At the rVV10 level, rock salt yttrium nitride (+2.4% [001]/[110] shear strain) (remark: without LO-TO splitting) shows a highest optical phonon frequency at Γ of 191 cm-1.
At the PET-OMAD-S (machine-learned potential) level, TaIrRhAl [I-4m2] (remark: without LO-TO splitting) shows a highest optical phonon frequency at Γ of 314 cm-1.
At the DFT (r2SCAN) level, tetragonal CuNiMg4 [I422, #97] (remark: without LO-TO splitting) shows a highest optical phonon frequency at Γ of 285 cm-1.
According to DFT (PBEsol), Au2ZnIn2Se4S [Cm] (remark: without LO-TO splitting) has a highest optical phonon frequency at Γ of 310 cm-1.
According to DFT (PBEsol), cubic OsSrNa2O6 [Fm-3m, #225] (remark: without LO-TO splitting) has a highest optical phonon frequency at Γ of 863 cm-1.
According to MACE-MPA-0 (machine-learned potential), Cd6HgSe3Te4 [R3m] (remark: without LO-TO splitting) has a highest optical phonon frequency at Γ of 172 cm-1.
According to hybrid DFT (HSE06), Mg2SeTe [P3m1] (remark: without LO-TO splitting) has a highest optical phonon frequency at Γ of 293 cm-1.
At the DFT (PBEsol) level, monoclinic Sn2ReHfS8 [C2/m, #12] (remark: without LO-TO splitting) shows a highest optical phonon frequency at Γ of 357 cm-1.
At the DFT (PBEsol) level, hexagonal MgCN2 (magnesium cyanamide) [P63/mmc, #194] (4.5 GPa) (remark: without LO-TO splitting) shows a highest optical phonon frequency at Γ of 2313 cm-1.
According to DFT (PBEsol), CaPdGa2Sn [I4mm] (on the lattice of CaPdGa2Ge) (remark: without LO-TO splitting) has a highest optical phonon frequency at Γ of 245 cm-1.
At the HSE06+D3(BJ) level, 2H-vanadium disulfide (remark: without LO-TO splitting) shows a highest optical phonon frequency at Γ of 493 cm-1. Experiment gives VS2 (P-3m1) a highest zone-centre phonon of 390 cm⁻¹ (powder, 5 K, far-infrared absorption in a CsI pellet).
At the MACE-MPA-0 (machine-learned potential) level, tetragonal GaScY [P4/nmm, #129] (remark: without LO-TO splitting) shows a highest optical phonon frequency at Γ of 201 cm-1.